How well do first-principles methods describe Yb (Fm-3m)?

Shear modulus
- experiment: 9.9 GPa (CRC handbook value)
- calculated, GGA-PBEsol: 10.45 GPa
- calculated, r²SCAN: 5.51 GPa
- calculated, PET-OMat-S (machine-learned potential): 17.82 GPa

Transverse speed of sound
- experiment: 1.193 km/s (293 K)
- experiment: 1.12 km/s
- calculated, r²SCAN: 1.18 km/s

Young's modulus
- experiment: 23.9 GPa (fcc, 298 K)
- experiment: 24 GPa
- calculated, PET-OMat-S (machine-learned potential): 47.23 GPa
- calculated, r²SCAN: 14.74 GPa
- calculated, GGA-PBEsol: 26.05 GPa

Poisson's ratio
- experiment: 0.207 (fcc)
- calculated, r²SCAN: 0.27

C12
- experiment: 10.4 GPa (single crystal)
- calculated, r²SCAN: 13.87 GPa
- calculated, PET-OMat-S (machine-learned potential): 36.61 GPa
- calculated, GGA-PBEsol: 14.82 GPa

Band gap
- experiment: 0 eV (a metal, no gap)
- calculated, LDA (VWN): 0.00 eV
- calculated, r²SCAN: 0.00 eV

Lattice constant a
- experiment: 5.46 Å (fcc, 298 K)
- calculated, LAK: 5.281 Å
- calculated, revPBE+D3: 5.094 Å
- calculated, PBE0: 5.51 Å
- calculated, DFT-LDA: 4.915 Å
- calculated, HSEsol: 5.443 Å
- calculated, HSE: 5.601 Å
- calculated, MS2: 5.056 Å
- calculated, r²SCAN: 5.185 Å
- calculated, GGA-PBEsol: 5.07 Å
- calculated, PBE+D3: 5.091 Å
- calculated, r2SCAN+D4: 5.177 Å
- calculated, BEEF-vdW: 5.281 Å
- calculated, GGA-PBE: 5.224 Å
- calculated, rev-vdW-DF2: 5.106 Å

Debye temperature
- experiment: 118 K (0 K, calorimetric)
- experiment: 120 K (calorimetric)
- experiment: 117 K (0 K, from elastic constants)
- experiment: 113.6 K (298 K, from elastic constants)
- calculated, r²SCAN: 119 K

C44
- experiment: 17.7 GPa (single crystal)
- calculated, GGA-PBEsol: 21.05 GPa
- calculated, r²SCAN: 10.71 GPa
- calculated, PET-OMat-S (machine-learned potential): 22.55 GPa

Volume
- experiment: 41.28 Å³/atom (diffraction)
- calculated, r²SCAN: 35.13 Å³/atom
- calculated, GGA-PBE: 34.57 Å³/atom